Calculated properties

Within r²SCAN, Mg3RuPd2InPb2 (space group Amm2) is found to have a bulk elastic modulus of 87 GPa.
CrFe5Tl2 (space group I4/mmm) was studied in PET-OMat-S (machine-learned potential), where its bulk elastic modulus equals 92 GPa.
Within HSE, TaB (space group Fm-3m) is found to have a bulk elastic modulus of 271 GPa. Experimentally, TaB (Cmcm) has a bulk modulus of 302 GPa (compression measurement).
Ca3Ni7SiGe (space group R-3m) (R-3m ordering, 100% unlike pairs) was studied in GGA-PBEsol, where its bulk elastic modulus equals 110 GPa.
antiperovskite Sc3TlC was studied in PET-OMat-S (machine-learned potential), where its bulk elastic modulus equals 94 GPa.
Within GGA-PBEsol, Sr2AuSn (space group Amm2) (cell parameters taken from Sr2AuAl) is found to have a bulk elastic modulus of 44 GPa.
Within SevenNet-0 (machine-learned potential), GaB2NAs2 (space group P3m1) is found to have a bulk elastic modulus of 106 GPa.
Within MACE-MPA-0 (machine-learned potential), La2Co2Si (space group R-3m) (remark: doubtful: the cell is unstable against strain in DFT) is found to have a bulk elastic modulus of 54 GPa.
HfNiSi2 (space group Cmcm) was studied in MACE-MPA-0 (machine-learned potential), where its bulk elastic modulus equals 146 GPa.
ZrIr2Au (space group P4/mmm) was studied in vdW-DF-cx, where its bulk elastic modulus equals 258 GPa.
Ga2AlP2As (space group I4/mmm) (cell parameters taken from In2AlP2As) was studied in GGA-PBEsol, where its bulk elastic modulus equals 46 GPa.
Within r²SCAN, YSc2ZnN (space group P4/mmm) is found to have a bulk elastic modulus of 102 GPa.